{"formula": "C2LuNi", "sg": "Amm2", "xc": "HSEsol", "unit-cell edge length a [angstrom]": 3.430, "unit cell dimension b [angstrom]": 4.421, "cell length c [angstrom]": 5.896, "expt.": "a = 3.451, b = 4.479, c = 5.986 Å (single crystal, 298 K, single-crystal XRD, on the paper's own axes)"}
{"formula": "B1 barium sulfide", "xc": "BEEF-vdW", "unit-cell edge length a [angstrom]": 6.462, "expt.": "a = 6.387 Å (rocksalt, literature experiment)"}
{"formula": "C15 LaPt2", "sg": "Fd-3m", "xc": "revPBE", "unit-cell edge length a [angstrom]": 7.903, "expt.": "a = 7.781 Å (diffraction)"}
{"formula": "monazite-type strontium selenate", "xc": "PBE", "unit-cell edge length a [angstrom]": 6.961, "unit cell dimension b [angstrom]": 7.474, "cell length c [angstrom]": 8.761, "expt.": "b = 7.34 Å (single crystal, single-crystal X-ray diffraction, on the paper's own axes)"}